Simulation summary

When Hf2CAs (space group P63/mmc) is calculated with DFT-r2SCAN, the energy of formation is -1.10 eV per atom.
We ran r2SCAN+rVV10 on ReIn3P2 (space group P-6m2) and found that its energy of formation is -0.18 eV per atom.
We ran Boltzmann equation in PET-MAD, on a structure that the potential relaxed and DFT didn't on orthorhombic Ba2Ca2Sb2Te (space group P2_12_12_1) (temperature: 300) and found that its mean lattice thermal conductivity at 300 K by the Boltzmann equation in a learned potential is 0.66 W/(m K), its lattice thermal conductivity in its best direction at 300 K by the Boltzmann equation in a learned potential is 0.71 W/(m K), its lattice thermal conductivity in its worst direction at 300 K by the Boltzmann equation in a learned potential is 0.59 W/(m K), its ratio of the best direction's lattice thermal conductivity to the worst's at 300 K by the Boltzmann equation in a learned potential is 1.21, its mean lattice thermal conductivity with one isotope of each element at 300 K by the Boltzmann equation in a learned potential is 0.66 W/(m K) and its mean width of the phonons, as a share of their frequency, at 300 K by the Boltzmann equation in a learned potential is 2.7 %.
We ran DFT-PBEsol on half-Heusler MgPdSb (wavelength: 633, thickness: 10) and found that its least plasma energy over polarisations is 6.20 eV, its width of the clear window above the lowest plasmon is 0.00 eV, its reflectance at 633 nm is 23 %, its plasmonic quality −ε1/ε2 at 633 nm is 0.18, its lightness L* is 51 and its redness a* is 4.
We ran DFT-r2SCAN on tetragonal TlSe (space group I4/mcm) (temperature: 300, carriers: electrons, doping: 19) and found that its calculated band gap with spin-orbit coupling is 0.13 eV. When it is measured, the band gap is 0.73 eV (tetragonal, single crystal, indirect, optical absorption).
We ran r2SCAN+rVV10 on β-GaO(OH) (space group Pmn2_1) and found that its calculated band gap is 4.13 eV. In the lab, GaO(OH) (Pnma) shows a band gap of 4.9 eV (nanostructure, UV-vis absorption).
When NdRe6Si2 (space group I4/mmm) is calculated with DFT-PBEsol (remark: 4f moments left out), the net moment is 0.00 μB per atom.
We ran DFT-HSE06 on monoclinic AsTeI (space group P2_1/m) and found that its calculated least direct gap is 1.34 eV.